DFT results

When Pd3Pb (No. 221) is calculated with r2SCAN meta-GGA (remark: doubtful: two programs disagree under PBEsol), the RI at 193 nm is 1.187.
We ran mBEEF on SnC6Si (No. 38) (+2% [010] uniaxial strain, lateral dimensions fixed) and found that its RI at 193 nm is 1.082 and its extinction coefficient κ (λ = 193 nm) is 0.889.
When Fr2TeCl6 (Fm-3m) is calculated with DFT (PBEsol), the RI at 193 nm is 1.435, the extinction coefficient κ (λ = 193 nm) is 0.133, the mean long-wavelength refractive index is 1.845 and the optical birefringence (extraordinary minus ordinary) is 0.000.
We ran TASK on Sr2HgGe (No. 221) and found that its RI at 193 nm is 1.483.
We ran mBJ on MgPb3Se2Te2 (No. 35) (remark: doubtful) and found that its RI at 193 nm is 1.363.
We ran DFT (PBEsol) on ScPt2Au (No. 123) (remark: doubtful: two programs disagree under PBEsol) and found that its RI at 193 nm is 1.162.
When Cs3SF (Pm-3m) is calculated with DFT (PBEsol), the RI at 193 nm is 1.687, the extinction coefficient κ (λ = 193 nm) is 0.420, the mean long-wavelength refractive index is 1.965 and the optical birefringence (extraordinary minus ordinary) is 0.000.
We ran r2SCAN meta-GGA on PdPtCu2O4 (P2/m) (-3% uniaxial strain along [001]) and found that its RI at 193 nm is 1.038 and its extinction coefficient κ (λ = 193 nm) is 1.159.
In experiments on unstrained Ga2Se3 (F-43m), the refractive index is 2.7 (Wemple-DiDomenico fit to the index from reflectance below the gap). When Ga2Se3 (Pnma) (on the lattice of Sb2Se3) is calculated with mBEEF (remark: doubtful), the RI at 193 nm is 1.875 and the extinction coefficient κ (λ = 193 nm) is 1.887.
When YAu2SnAl (P4/nmm) is calculated with DFT (PBEsol) (remark: doubtful: two programs disagree under PBEsol), the RI at 193 nm is 1.019.
We ran DFT (PBEsol) on Au6InSn (No. 65) (remark: doubtful: two programs disagree under PBEsol) and found that its RI at 193 nm is 1.097.
We ran r2SCAN meta-GGA on Pd4Ag5 (C2/m) (remark: doubtful: two programs disagree under PBEsol) and found that its RI at 193 nm is 0.974.
We ran DFT (PBEsol) on NiAu2 (No. 139) (remark: doubtful: two programs disagree under PBEsol) and found that its RI at 193 nm is 1.546.
We ran DFT (PBEsol) on KHSe (No. 9) and found that its RI at 193 nm is 1.609, its extinction coefficient κ (λ = 193 nm) is 0.791 and its mean long-wavelength refractive index is 1.573.
We ran revTPSS on La5As4Bi (No. 139) (-3% strain applied along the [110] axis) (remark: doubtful) and found that its RI at 193 nm is 1.371.
We ran r2SCAN meta-GGA on Mg4ZrAg5 (No. 123) and found that its RI at 193 nm is 0.847 and its extinction coefficient κ (λ = 193 nm) is 1.498.
We ran r2SCAN meta-GGA on SrNbF6 (No. 225) (-3.6% strain applied along the [110] axis) (remark: doubtful: two programs disagree under PBEsol) and found that its RI at 193 nm is 1.728.
We ran DFT (PBEsol) on VCoNiSi3 (No. 160) (+2.25% [1-100] uniaxial strain, lateral dimensions fixed) and found that its RI at 193 nm is 1.629 and its extinction coefficient κ (λ = 193 nm) is 2.692.
We ran r2SCAN meta-GGA on Ti4PbSn (No. 187) (remark: doubtful: two programs disagree under PBEsol) and found that its RI at 193 nm is 1.939.
When Li9NSe3 (No. 221) is calculated with DFT (PBEsol), the RI at 193 nm is 2.108, the extinction coefficient κ (λ = 193 nm) is 1.676, the mean long-wavelength refractive index is 2.245 and the optical birefringence (extraordinary minus ordinary) is 0.000.
When Cs4Ge2Cl4IBr3 (No. 38) is calculated with rSCAN, the RI at 193 nm is 1.673.
We ran r2SCAN meta-GGA on K2HfHF5 (No. 38) (external pressure of 16 GPa) (remark: doubtful: two programs disagree under PBEsol) and found that its RI at 193 nm is 2.200.
We ran r2SCAN meta-GGA on NiAg8 (No. 139) (remark: doubtful: two programs disagree under PBEsol) and found that its RI at 193 nm is 0.962.
We ran DFT (PBEsol) on MgZnSiAl2 (No. 107) (+1% strain applied along the [110] axis) (remark: doubtful) and found that its RI at 193 nm is 0.296.